lithium lutetium chloride (LiLuCl$_{4}$) [I4$_{1}$/a], +2.4% biaxial strain in (100), no Poisson relaxation | optB88-vdW | calculated minimum direct band gap 4.546 eV
Fe$_{2}$PdNi$_{6}$ intermetallic [C2/m] | SevenNet-0 (machine-learned potential) | bulk modulus 182 GPa
Li$_{2}$RbSeTeTl [Pm], -1.5% (001) biaxial strain | PET-OMat-S (machine-learned potential) | energy relative to the unstrained structure 1.424 meV atom⁻¹ | direction-averaged in-plane stress σ$_{ip}$ (positive for tension) -0.551 GPa
strontium titanium vanadium oxide (SrTiV$_{2}$O$_{8}$) [C2/m] | PET-MAD-S 1.6+D3(BJ) (machine-learned potential) (remark: without LO-TO splitting) | highest optical phonon frequency at Γ 938 cm^-1
S$_{2}$Sc$_{4}$Te [Cmcm] | DFT-PBEsol | V/N 19.7 Å³/atom
cesium potassium lead arsenide (CsKPb$_{2}$As$_{2}$) [P3m1] | DFT-PBEsol (remark: without LO-TO splitting) | highest optical phonon frequency at Γ 180 cm^-1
CuAu-ordered CuInS$_{2}$ [P-4m2], -1% strain applied along the [110] axis | rMS-RPBEl (remark: doubtful: the gap is so narrow that the bands may be crossed or inverted) | calculated E$_{g}$ 0.14 eV; vs measured: unstrained CuInS2 (I-42d): band gap = 1.57 eV
bismuth tin phosphide (Bi$_{2}$Sn$_{3}$P$_{6}$) [R3m], cell parameters taken from Bi$_{2}$Sn$_{3}$As$_{6}$ | DFT-r2SCAN | average nearest-neighbour interatomic distance 2.728 Å | average first-shell bond length around the P site 2.831 Å
gold gallium selenide (Au$_{2}$GaSe$_{3}$) [Cc] | MACE-MPA-0 (machine-learned potential) | V/N 26.0 Å³/atom
MgZr3As [Pm-3m] | MACE-MPA-0 (machine-learned potential) | bulk modulus 80 GPa
C$_{2}$H$_{3}$As [Cmc2$_{1}$] | DFT (LDA) | V/N 11.7 Å³/atom
indium titanium oxide (In$_{2}$Ti$_{2}$O$_{7}$) [C2/m], -1% (001) biaxial strain | vdW-DF | energy relative to the unstrained structure 1.568 meV atom⁻¹ | direction-averaged in-plane stress σ$_{ip}$ (positive for tension) -1.734 GPa
Ta$_{2}$Mo$_{5}$Co intermetallic [Pmmm] | EAM (force field) | lowest optical phonon frequency at Γ (imaginary shown as negative) 81.91 cm^-1
ScTi3Bi2P2 [P-6m2], P3m1 order with 28% unlike pairs | PET-OMAD-S (machine-learned potential) | V/N 19.0 Å³/atom
hafnium zirconium vanadium nitride (Hf$_{2}$ZrVN$_{4}$) [Pmmm], external pressure of 12 GPa | DFT-r2SCAN | V/N 10.8 Å³/atom
yttrium iron boride (YFeB) [P4/nmm] | DFT-PBEsol (remark: without LO-TO splitting) | highest optical phonon frequency at Γ 590 cm^-1
Sc5Ag4Zn [P4/mmm], -4.5% uniaxial strain along [110], other dimensions held | DFT-r2SCAN | average nearest-neighbour interatomic distance 2.847 Å | minimum first-shell distance around Zn 2.796 Å | longest Zn–neighbour distance in the first coordination sphere 2.884 Å
InGa5BN7 [R3m] | GW (G₀W₀@HSE06) | calculated minimum direct band gap 2.007 eV
BrOSb [P4/nmm] | r2SCAN+D4 | calculated E$_{g}$ 1.86 eV
tantalum niobium molybdenum carbide (TaNb$_{2}$MoC$_{4}$) [P-1], P-1-type ordering | DFT-r2SCAN | ρ 9.612 g/cm³ | average nearest-neighbour interatomic distance 2.179 Å | unit cell dimension a 5.444 Å | cell parameter along the b axis 6.282 Å | c-axis lattice parameter 6.299 Å
magnesium zirconium molybdenum nitride (Mg$_{2}$ZrMoN$_{4}$) [P2/m] | PBEsol+DMFT | maximum long-time d-shell magnetic moment in the paramagnetic phase 0.464 Bohr magnetons | maximum equal-time d-shell moment 1.776 Bohr magnetons | quasi-particle mass in units of the bare band mass 1.327
gallium niobium fluoride (GaNbF$_{8}$) [Cmmm] | r2SCAN+D3(BJ) | median ħω of optical transitions 10.75 eV
Sc$_{3}$HfAg$_{4}$ intermetallic [I4/mmm], I4/mmm configuration, 50% heteroatomic pairs | DFT-r2SCAN | enthalpy of formation -0.17 eV per atom
C$_{2}$N$_{4}$Ti$_{3}$Zr$_{3}$ [Pmm2], +2.4% strain applied along the [010] axis | DFT-r2SCAN | DOS near E$_{F}$ (about ±0.4 eV) 0.340 states/eV per atom | energy relative to the unstrained structure 8.859 meV atom⁻¹ | tension-positive uniaxial stress 10.27 GPa
F$_{6}$RhSb [R-3] | SevenNet-l3i5 (machine-learned potential) (remark: without LO-TO splitting) | highest optical phonon frequency at Γ 490 cm^-1
Hg4SSeTe2 [#12] | optB86b-vdW (remark: doubtful: it includes the strain energy of another functional's geometry) | enthalpy of formation -0.04 eV per atom
ordered Sc$_{0.6}$Ga$_{0.4}$N [I-4m2], cell parameters taken from In$_{3}$Ga$_{2}$N$_{5}$ | DFT-PBEsol | elastic constant C$_{33}$ 189.8 GPa | elastic constant C$_{44}$ 70.42 GPa | ν (Hill average) 0.305 | polycrystalline longitudinal elastic wave velocity v$_{l}$ 7.021 km s⁻¹ | transverse sound velocity v$_{t}$ of the polycrystalline aggregate 3.717 km s⁻¹ | Debye temperature derived from elastic moduli 516.5 K
molybdenum gallium carbide (Mo$_{3}$GaC$_{2}$) [P6$_{3}$/mmc] | PBEsol+DMFT | maximum long-time d-shell magnetic moment in the paramagnetic phase 0.166 Bohr magnetons | maximum equal-time d-shell moment 1.759 Bohr magnetons | quasi-particle mass in units of the bare band mass 1.113
silver fluoride (AgF$_{2}$) [Immm], +3% (010) biaxial strain | rev-vdW-DF2 | V/N 14.5 Å³/atom; vs measured: unstrained AgF2 (Pbca): volume = 13.59 Å³/atom (diffraction)
S$_{5}$Se$_{2}$TeZn$_{8}$ [P3m1], -0.75% (0001) biaxial strain | PET-OMAD-S (machine-learned potential) | energy relative to the unstrained structure 1.035 meV atom⁻¹ | direction-averaged in-plane stress σ$_{ip}$ (positive for tension) -1.066 GPa
Ga$_{5}$N$_{2}$P$_{2}$Sb [I-4m2] | DFT-PBEsol | V/N 17.6 Å³/atom
Cu$_{8}$F$_{6}$S [R-3] | PET-MAD-S 1.6+D3(BJ) (machine-learned potential) (remark: doubtful: it relaxed to a cell whose proportions differ from the given one's by over 8%) | lowest optical phonon frequency at Γ (imaginary shown as negative) 64.68 cm^-1